According to PBE+D3(BJ), calcite lutetium borate (+1% equibiaxial strain in (0001)) has a calculated lowest direct bandgap of 5.465 eV.

At the PBEsol level, BaAl2HfO6 (space group Imm2) shows a calculated lowest direct bandgap of 3.808 eV.

At the MS2 level, Al1 As2 Ga2 Sb1 (space group #8) shows a calculated lowest direct bandgap of 0.958 eV.

According to HSE06, cesium manganese iodide (CsMnI3) (space group #194) (+1% equibiaxial strain in (0001)) has a calculated lowest direct bandgap of 3.967 eV and a max. atomic spin moment ms of 4.518 Bohr magnetons. When unstrained CsMnI3 (P63/mmc) is measured, the ordered moment is 3.7 μB (powder, for Mn, neutron diffraction).

At the revPBE level, Ba1 Bi1 Na1 O6 Ti1 (space group #216) shows a calculated lowest direct bandgap of 0.722 eV.

At the optB88-vdW level, zirconium triselenide (ZrSe3) (space group #11) (-0.75% [100] uniaxial strain) shows a calculated lowest direct bandgap of 0.664 eV.

At the HSE06@PBE level, Cl6 Cs2 Pb1 Sr1 (space group #123) shows a calculated lowest direct bandgap of 3.482 eV.

According to HSE06@PBE, As1 B1 Ga1 N1 (space group #187) has a calculated lowest direct bandgap of 1.200 eV.

According to revPBE, In4TeSe2S (space group Cm) has a calculated lowest direct bandgap of 0.325 eV.

At the LDA level, Sn4S7Se (space group Cm) (+2% uniaxial strain along [001], other dimensions held) shows a calculated lowest direct bandgap of 1.022 eV.

According to GW (G0W0@PBE), ordered Sn0.5Ge0.5O2 (space group #119) (-1.2% [001] uniaxial strain) has a calculated lowest direct bandgap of 3.236 eV.

At the PBEsol level, S8 Sn3 Zr1 (space group #166) (+1.5% (0001) biaxial strain, out-of-plane dimension fixed) shows a calculated lowest direct bandgap of 0.622 eV.

According to HSE06, O7 P1 Sc3 (space group #160) has a calculated lowest direct bandgap of 6.944 eV.

At the r2SCAN level, cubic perovskite silver niobate (lattice fixed to that of NaNbO3) shows a calculated lowest direct bandgap of 1.951 eV. Experimentally, unstrained AgNbO3 (Pbcm) has a band gap of 2.8 eV (polycrystal, UV-vis absorption).

At the GW (G0W0@PBE) level, Ca1 Cd1 F4 (space group #65) shows a calculated lowest direct bandgap of 7.820 eV.

At the LAK level, ordered Al0.5In1.5O3 (space group #146) shows a calculated lowest direct bandgap of 3.017 eV.

According to r2SCAN, calcium metaniobate (CaNb2O6) (space group #146) (lattice fixed to that of PbNb2O6) has a calculated lowest direct bandgap of 3.512 eV.

At the revPBE level, Ag2 Ba1 S4 Sn1 (space group #23) (shear strain of +2.25% between the [100] and [010] directions) shows a calculated lowest direct bandgap of 1.109 eV.

At the PBE level, CsSnI2Br perovskite (space group #123) (+2% [100] uniaxial strain) (remark: doubtful: the gap is so narrow that the bands may be crossed or inverted) shows a calculated lowest direct bandgap of 0.132 eV. When CsSnI2Br (alloy, Pm-3m) is measured, the band gap is 1.37 eV (film, optical absorption onset).

According to PBE+D3(BJ), Al1 Br1 P1 Rb1 (space group #9) (+1% equibiaxial strain in (100)) has a calculated lowest direct bandgap of 2.042 eV.

At the GW (G0W0@PBE) level, Hf1 S1 Se1 (space group #156) (shear strain of +4.5% between the [1-100] and [0001] directions) shows a calculated lowest direct bandgap of 2.291 eV.

At the HSE06 level, pyrochlore lanthanum dititanate (space group #227) (+2% (001) biaxial strain, out-of-plane dimension fixed) shows a calculated lowest direct bandgap of 4.266 eV. Measurements on unstrained La2Ti2O7 (monoclinic perovskite, P21) find a band gap of 3.8 eV.

According to HSE06@PBE, Ge1 N8 Si3 Sn2 (space group #6) (+2.4% uniaxial deformation along [001], cell otherwise fixed) has a calculated lowest direct bandgap of 3.135 eV.

At the revPBE level, Pb2InNbO6 (space group Amm2) (-1% biaxial strain in the (100) plane) shows a calculated lowest direct bandgap of 2.938 eV.

According to HSE06@PBE, YGa2AlN4 (space group Pm) has a calculated lowest direct bandgap of 3.037 eV.

At the HSE06 level, Zn2SSe (space group P3m1) (at 1 GPa) shows a calculated lowest direct bandgap of 2.793 eV.

According to HSE06@PBE, Cs2O (space group R-3m) (-1.5% uniaxial strain along [1-100]) has a calculated lowest direct bandgap of 2.328 eV. Measurements on unstrained Cs2O (R-3m) find a smallest direct gap of 2.2 eV (powder, 4.2 K, optical absorption).

At the AM05 level, yttrium niobate (YNbO4) (space group #115) shows a calculated lowest direct bandgap of 2.115 eV. In the lab, YNbO4 (C2/c) shows a band gap of 4.1 eV.

At the HSE06@PBE level, Si2GeO6 (space group C222) (+1.6% biaxial strain in the (001) plane, other dimensions held) shows a calculated lowest direct bandgap of 6.452 eV.

According to PBEsol, scandium tantalate (ScTaO4) (space group #7) (+2% equibiaxial strain in (010)) has a calculated lowest direct bandgap of 2.959 eV.

According to HSE06@PBE, Ga1 In1 S1 Se1 (space group #187) (+1% equibiaxial strain in (0001)) has a calculated lowest direct bandgap of 1.087 eV.

At the PBEsol level, zinc-blende cadmium telluride shows a calculated lowest direct bandgap of 0.673 eV. Experiment gives it a band gap of 1.44 eV.